Simulation summary

## TaNbC2 (Pmm2)
LAK results
remark: doubtful: it includes the strain energy of another functional's geometry
ΔEf: -0.20 eV/atom

## S1 Se1 Sr2 (#123), superlattice, 1/1 stacking
LDA results
directionally averaged hole effective mass (harmonic mean): 0.418 m_e

## LaLu2AlO6 (R3)
r²SCAN results
directionally averaged hole effective mass (harmonic mean): 2.553 m_e

## Ca1 H4 Sr1 (#123), superlattice, 1/1 stacking
PBEsol results
ΔEf: -0.55 eV/atom

## AgCu3Ni2Al2 (Pmm2)
SevenNet-l3i5 (machine-learned potential) results
ΔEf: -0.21 eV/atom

## Cu1 Fe1 Ni2 (#10)
SevenNet-0 (machine-learned potential) results
θD from elastic constants: 390.5 K

## tetragonal tungsten silicide (#139)
PBE results
ΔEf: -0.34 eV/atom
measured: formation enthalpy = -94.1 kJ/mol (298 K)

## Ag1 Cu1 In1 Ni1 (#123), superlattice, 1/1 stacking
PBE results
theoretical band gap: 0.00 eV

## Pt2 S1 Te1, free-standing 2D crystal, 2L, θ = 180°, S atop Te
RPBE results
mean density of states in a window of roughly ±0.2 eV centred on EF: 0.473 states/eV per atom

## Ti4AlInN2 (P-3m1), 2 + 2 superlattice
r²SCAN results
V/N: 13.7 Å³/atom

## platinum(IV) selenide (PtSe2), free-standing 2D crystal, parallel-stacked bilayer, Se on top of Pt
PBE+D3(BJ) results
IP: 5.13 eV

## V2TaNbO8 (P-4m2), 2 + 2 superlattice
PBEsol results
density ρ: 5.804 g/cm³
mean distance to the closest neighbouring atom: 1.972 Å
a: 3.866 Å
cell length c: 19.29 Å
mean bond length at the Nb site for 6-fold coordination: 1.981 Å
mean bond length at the Ta site for 6-fold coordination: 1.977 Å

## Co2 Fe2 Ni2 Pd1 Pt1 (#160), superlattice, 2/2 stacking
r²SCAN results
mean density of states in a window of roughly ±0.4 eV centred on EF: 1.125 states/eV per atom
spin polarization around the Fermi energy: -72.55 %
maximum site-projected spin moment: 3.168 μ_B

## Mo1 Se1 Te1, free-standing 2D crystal, 2L, θ = 0°, Te-over-hollow registry
rev-vdW-DF2 results
interlayer binding energy Eb of the two sheets: 0.348 J m⁻²

## fcc platinum
PBE results
V/N: 15.6 Å³/atom
measured: volume = 15.09 Å³/atom (diffraction)

## Al1 Ga1 N6 Sc4 (#123), superlattice, 1/1 stacking
PBE0 results
theoretical band gap: 2.06 eV